DFT results

When LaBi₂Sb (C2/m) is calculated with DFT-r2SCAN, the volume is 31 Å³/atom. We ran DFT-r2SCAN on Na₂LiAs₉ (C2/m) and found that its volume is 23 Å³/atom. We ran DFT (LDA) on TiNiGe (Pnma) and found that its volume is 13 Å³/atom. When GaAlNP (R3m) (under 6 GPa) is calculated with SCAN+rVV10, the volume is 15 Å³/atom. In the lab, NbNi3 (I4/mmm) shows a volume of 12.14 Å³/atom (diffraction). When gamma''-NbNi₃ (I4/mmm) is calculated with r2SCAN+SOC, the volume is 12 Å³/atom. We ran DFT (LDA) on In₂AlP₂As (I4̄m2) (under 3 GPa) and found that its volume is 23 Å³/atom. We ran HISS on Ca₂RhCuGa (Imm2) (under 2 GPa) and found that its volume is 20 Å³/atom. As measured, TaSi2 (P6422) has a volume of 14.47 Å³/atom (diffraction). We ran MS-PBEl on C40 tantalum disilicide and found that its volume is 14 Å³/atom.